Simulation summary

V3Nb3Ir2 (space group R32, no. 155) was studied in DFT-PBEsol, where its mean atomic volume equals 15.0 Å3/atom.

Within PET-OMAD-S (machine-learned potential), V2Mo (space group I4/mmm) is found to have a mean atomic volume of 13.7 Å3/atom.

As measured, unstrained BeO (P63mc) has a volume of 6.90 Å³/atom (diffraction). Within DFT-r2SCAN, wurtzite BeO (-0.75% biaxial strain in the (11-20) plane) is found to have a mean atomic volume of 6.8 Å3/atom.

Measurements on FeCo (Pm-3m) find a volume of 11.66 Å³/atom (diffraction). L10 FeCo was studied in DFT-r2SCAN, where its mean atomic volume equals 11.4 Å3/atom.

Within DFT-HSE06, BaHN (space group I4mm, no. 107) is found to have a mean atomic volume of 17.3 Å3/atom.

Ta3Cu2 (space group I4/mmm, no. 139) was studied in DFT-PBEsol, where its mean atomic volume equals 15.3 Å3/atom.

Cu2ZnPbSe4 (space group I-4, no. 82) was studied in HISS, where its mean atomic volume equals 23.7 Å3/atom.

Y4N3 (space group I4/mmm, no. 139) was studied in DFT (LDA), where its mean atomic volume equals 16.1 Å3/atom.

Within DFT-r2SCAN, CrRh2 (space group P6_3/mmc, no. 194) (+1% biaxial strain in the (11-20) plane) is found to have a mean atomic volume of 13.2 Å3/atom.

Sc2InN (space group R-3m) was studied in SevenNet-0 (machine-learned potential), where its mean atomic volume equals 17.3 Å3/atom.

Within DFT-PBEsol, La2Ag3AuSi4 (space group C222, no. 21) is found to have a mean atomic volume of 19.1 Å3/atom.

BaSrPdAg (space group Amm2, no. 38) (-1% biaxial strain in the (001) plane) was studied in MS1, where its mean atomic volume equals 31.5 Å3/atom.

Ti2Ag (space group I4/mmm, no. 139) (-1.5% uniaxial strain along [001]) was studied in DFT-r2SCAN, where its mean atomic volume equals 17.0 Å3/atom.

Measurements on unstrained Bi2Te2S (R-3m) find a volume of 32.48 Å³/atom (diffraction). Within r2SCAN+rVV10, tetradymite (Bi2Te2S) (space group R-3m, no. 166) (-3% uniaxial strain along [11-20]) is found to have a mean atomic volume of 31.5 Å3/atom.

Within DFT-PBEsol, In4PBiSb2 (space group R3m, no. 160) is found to have a mean atomic volume of 33.0 Å3/atom.

Measurements on unstrained GaN (P63mc) find a volume of 11.52 Å³/atom (diffraction). Within DFT-PBEsol, wurtzite GaN (space group P63mc) (-2.4% uniaxial strain along [1-100]) is found to have a mean atomic volume of 11.2 Å3/atom.

NaCaP (space group F-43m, no. 216) was studied in DFT (LDA), where its mean atomic volume equals 24.7 Å3/atom.

CaSnS2 (space group P4/mmm, no. 123) was studied in HISS, where its mean atomic volume equals 23.8 Å3/atom.

Na2PbBr4 (space group Cmmm, no. 65) was studied in MS1, where its mean atomic volume equals 32.4 Å3/atom.

MoNi (space group P4/mmm, no. 123) was studied in DFT-HSE06, where its mean atomic volume equals 12.7 Å3/atom.

As measured, LiSn (P2/m) has a volume of 20.53 Å³/atom (diffraction). Within DFT-r2SCAN, LiSn (space group P2/m, no. 10) is found to have a mean atomic volume of 20.6 Å3/atom.

Within PET-OMat-S (machine-learned potential), Cs3Au2I (space group Immm, no. 71) (-1% uniaxial strain along [001]) is found to have a mean atomic volume of 54.7 Å3/atom.

Within DFT-HSE06, Ba2Al7Ge (space group P-4m2, no. 115) is found to have a mean atomic volume of 23.5 Å3/atom.

Within DFT-PBEsol, Be3ZnCd2S4Se2 (space group P1, no. 1) is found to have a mean atomic volume of 18.8 Å3/atom.

Within WC, NaLaHf2O6 (space group R3, no. 146) is found to have a mean atomic volume of 13.2 Å3/atom.

Within DFT-r2SCAN, Ga4NP2As (space group Cm, no. 8) (+1.2% biaxial strain in the (001) plane) is found to have a mean atomic volume of 18.5 Å3/atom.

Experimentally, SnO2 (P42/mnm) has a volume of 11.97 Å³/atom (diffraction). fluorite-type SnO2 (space group Fm-3m, no. 225) was studied in DFT (LDA), where its mean atomic volume equals 10.8 Å3/atom.

Within DFT-PBEsol, Ba3GaO5 (space group I4/mcm) is found to have a mean atomic volume of 16.7 Å3/atom.

Within DFT-r2SCAN, BaZnOTe (space group P6_3mc, no. 186) is found to have a mean atomic volume of 25.9 Å3/atom.

Ti3Ni (space group P4/mmm) was studied in DFT-r2SCAN, where its mean atomic volume equals 15.1 Å3/atom.

Within DFT-HSE06, TiMnGa2 (space group P4/mmm, no. 123) (remark: doubtful) is found to have a mean atomic volume of 15.7 Å3/atom.

Within DFT-r2SCAN, CaCo2SiSb (space group I4mm) (-1.2% biaxial strain in the (001) plane) is found to have a mean atomic volume of 16.8 Å3/atom.